Computed values

## orthorhombic ordered In0.8Al0.2P0.8As0.2 (space group Imm2), (010)-plane biaxial strain: -1.5%
r2SCANh results
calculated direct gap E_g,dir: 1.739 eV
strain-induced change in total energy: 5.090 meV per atom
avg. in-plane stress (+ = tension): -2.197 GPa

## trigonal barium zincate (BaZnO2) (space group P3_121)
HSE results
calculated direct gap E_g,dir: 3.990 eV

## tetragonal Mg2BeN2 (space group I4/mmm)
HSE results
calculated direct gap E_g,dir: 2.734 eV

## MgTa2O6 (space group P42/mnm), -0.8% uniaxial strain along [110]
HSE results
calculated direct gap E_g,dir: 4.529 eV
strain-induced change in total energy: 0.861 meV per atom
σ (uniaxial, tension positive): -3.047 GPa
experiment: MgTa2O6 (P42/mnm): optical gap 4.28 eV (at an unstated temperature, from the absorption edge in transmission, on a single crystal)

## rhombohedral GeSb2Se4 (space group R-3m), uniaxial strain ∥ [0001]: -1.5%
PBE0 results
calculated direct gap E_g,dir: 0.851 eV

## tetragonal ordered Rb0.5Na0.5MgSb (space group P4mm)
HSE results
calculated direct gap E_g,dir: 1.530 eV

## trigonal ordered Cd0.875Zn0.125Te (space group P3m1)
DD-RSH-CAM results
calculated direct gap E_g,dir: 1.839 eV

## Au2Tl2I3Br5 (space group P1), +3% biaxial strain in the (001) plane
r2SCAN+rVV10 results
calculated direct gap E_g,dir: 0.804 eV

## monoclinic ordered In0.25Al0.75Sb0.5As0.5 (space group Cm), under biaxial strain of +1.6% in the (010) plane, other dimensions fixed
r2SCANh results
calculated direct gap E_g,dir: 0.611 eV

## rhombohedral Mg2InNbO6 (space group R3)
r²SCAN results
calculated direct gap E_g,dir: 3.947 eV

## GaGeIO6 (space group P312)
HSE results
calculated direct gap E_g,dir: 2.490 eV

## triclinic calcium pyrovanadate (Ca2V2O7) (space group P-1), uniaxial strain ∥ [010]: +1.5%
HSE results
calculated direct gap E_g,dir: 4.578 eV
experiment: unstrained Ca2V2O7 (P-1): band gap 2.67 eV (powder, UV-visible absorption edge)

## tetragonal ordered Mg0.25Cd0.5Hg0.25Se (space group I-42m), (001)-plane biaxial strain: -1.2%
HSE results
calculated direct gap E_g,dir: 1.557 eV
strain-induced change in total energy: 1.195 meV per atom
avg. in-plane stress (+ = tension): -0.567 GPa

## hexagonal Zr2N2Se (space group P6_3/mmc), at a pressure of 4 GPa
HISS results
calculated direct gap E_g,dir: 2.991 eV

## rhombohedral Li4AgCl5 (space group R-3m)
r2SCAN+D3(BJ)-ATM results
calculated direct gap E_g,dir: 4.067 eV

## triclinic IBrCl2 (space group P-1)
HSE06+D3 results
calculated direct gap E_g,dir: 2.787 eV

## trigonal NaRhS2 (space group P-3m1), uniaxial ε_[11-20] = +2%, ε_⊥ = 0
PBE0 results
calculated direct gap E_g,dir: 2.946 eV

## BeZnCd4Se6 (space group Cm), on the lattice of BeZnCd4S6
GW (G0W0@r2SCAN) results
calculated direct gap E_g,dir: 2.661 eV

## KLiSe (space group P-6m2)
r2SCAN+D3(BJ) results
calculated direct gap E_g,dir: 2.896 eV

## monoclinic NaSr2LaSe4 (space group P2/m), (001)-plane biaxial strain: -1.5%
HSE results
calculated direct gap E_g,dir: 2.201 eV

## fluorite CdF2 (space group Fm-3m), -2.25% uniaxial strain along [111], other dimensions held
GW (G0W0@HSE06) results
calculated direct gap E_g,dir: 7.244 eV
experiment: unstrained CdF2 (Fm-3m): smallest direct gap 8.7 eV

## rhombohedral ordered Cd0.25Zn0.75O (space group R-3m)
GGA-PBEsol results
calculated direct gap E_g,dir: 0.265 eV
experiment: Cd0.25Zn0.75O (alloy, P63mc): band gap 2.46 eV (film, near-band-edge luminescence)

## rhombohedral magnesium gallium selenide (MgGa2Se4) (space group R-3m)
HSE06+D3 results
calculated direct gap E_g,dir: 1.317 eV
experiment: band gap 2.2 eV (290 K, optical absorption)

## ferroelectric LN, under biaxial strain of +1% in the (11-20) plane, other dimensions fixed
TPSS results
calculated direct gap E_g,dir: 3.753 eV
experiment: unstrained LiNbO3 (R3c): smallest direct gap 4.12 eV (optical absorption)